DFT results

| crystal | space group | case | functional | remark | result | observed |
|---|---|---|---|---|---|---|
| Ag2CdSiSSe3 | Cm | +2% biaxial strain in the (001) plane, other dimensions held | SevenNet-0 (machine-learned potential) | - | elastic strain energy 6.125 meV per atom; mean in-plane normal stress in the tension-positive convention 1.844 GPa | - |
| Ti2AuB2 | Cmmm, No. 65 | - | PBEsol | - | heat of formation -0.82 eV per atom | - |
| V2W3C2N3 | P-6m2 | - | HSE06 | - | theoretical VBM–CBM gap 0.00 eV | - |
| Mn2Hg2SeTe3 | P3m1, No. 156 | - | MVS | not the ground state | highest spin moment of any atom 4.483 μB | - |
| CoPdGe4 | R-3m, No. 166 | (0001) plane strained biaxially by -2% | r²SCAN+rVV10 | - | theoretical VBM–CBM gap 0.00 eV | - |
| L12 TiPt3 | Pm-3m, No. 221 | pressure: 4 GPa | PET-OMat-S (machine-learned potential) | - | volume per atom 15.1 A^3/atom | TiPt3 (Pm-3m) at ambient pressure: volume = 14.80 Å³/atom (diffraction) |
| CaAg5 | F-43m, No. 216 | - | PBEsol | - | highest Γ-point phonon frequency of the simulation cell 251.8 1/cm; isotropic Poisson ratio (VRH) 0.360; isotropic aggregate V_P 3.797 km s⁻¹; v_t (polycrystal) 1.776 km s⁻¹; Θ_D (elastic) 222.3 K | - |
| ordered Hf0.5Zr1.5Pt | P4mm, No. 99 | - | MS-B86bl | - | heat of formation -0.78 eV per atom | - |
| Pt7Ag | Fm-3m, No. 225 | - | N12 | - | Hill shear modulus 73.08 GPa; modulus of elasticity (Hill average) 199.1 GPa; c11 312.4 GPa; c12 205.7 GPa; c44 90.18 GPa; isotropic Poisson ratio (VRH) 0.362 | - |
| delafossite YCuO2 | R-3m | -2% uniaxial strain along [11-20] | TASK | - | theoretical VBM–CBM gap 3.44 eV | unstrained YCuO2 (phase not stated): optical gap = 3.5 eV |
| Ca2CuAl3 | R-3m, No. 166 | - | LDA | - | DOS near E_F (about ±0.2 eV) 0.494 states/eV per atom | - |
| SrPbN2 | I-42d | - | GLLB-SC | - | theoretical VBM–CBM gap 1.33 eV | - |